{"compound": "BPS₄", "space_group": "I222", "system": "neutral boron vacancy (V_B), biaxially strained by +2.4% in the (001) plane, cell of 36 atoms", "method": "r²SCAN0", "calculated widest gap in the density of states around E_F [eV]": 1.644, "total magnetic moment per cell [μB]": 2.999, "maximum local spin moment [μB]": 0.389, "measured": "undoped BPS4 (alloy, Ibam): band gap 3.3 eV (UV-vis-NIR spectroscopy)"}
{"compound": "W₂MoSi₆ (tungsten molybdenum silicide)", "space_group": "Fmmm", "method": "SevenNet-0 (machine-learned potential)", "V/N [Å3/atom]": 14}